DFT results

* C2 Mo1 Si1 in P3m1: PW91 V/N 11.8 Å³ per atom
* Pb2HfTiO6 in P4/mmm, at 6 GPa: PBEsol V/N 12.6 Å³ per atom
* Mo1 N2 Ta1 in P-6m2: PBE V/N 10.6 Å³ per atom
* Pd1 Sn4 in Ccce, [001] axis strained uniaxially by -0.5%: PBE V/N 25.6 Å³ per atom; vs expt.: unstrained Pd1 Sn4 (Ccce): volume = 23.55 Å³/atom (diffraction)
* Ag2In2Sn in Cm: PBEsol V/N 21.5 Å³ per atom
* Sb2 Sc2 Se1 Te5 in Cm: PBE+D3(BJ) V/N 27.8 Å³ per atom
* As1 Br1 Co1 Zn1 in R3m, (0001) biaxial strain, ε = -2.4%: PET-MAD-S 1.6 (machine-learned potential) V/N 20.0 Å³ per atom
* Cu2 Mg1 O4 V1 in P-6m2, (0001) biaxial strain, ε = -1%: PBE V/N 11.6 Å³ per atom
* O6 Rb1 Ru2 Sc1 in I-42m: r2SCAN V/N 11.7 Å³ per atom
* CaCu5-type LaNi5 in P6/mmm, -0.8% biaxial strain in the (0001) plane: PBEsol V/N 13.5 Å³ per atom; vs expt.: unstrained LaNi5 (P6/mmm): volume = 14.42 Å³/atom (diffraction)
* Fe1 Ge1 Sn1 in Ima2, NSP calculation: PBEsol V/N 15.7 Å³ per atom
* Ge1 O8 Si2 Sn1 in C2, [100] axis strained uniaxially by +1.6%: r2SCAN+rVV10 V/N 14.2 Å³ per atom
* Ga1 In1 N4 Y2 in I-4, P = 10 GPa: PBEsol V/N 14.4 Å³ per atom
* Sr2ZrGeO6 in Fm-3m: revPBE V/N 13.1 Å³ per atom
* S1 Se3 Zn4 in R3m: LDA+U V/N 21.0 Å³ per atom
* Br3 Cs1 Cu2 in Cmcm, P = 3 GPa: PBEsol V/N 24.5 Å³ per atom; vs expt.: Br3 Cs1 Cu2 (Cmcm) at ambient pressure: volume = 29.52 Å³/atom (diffraction)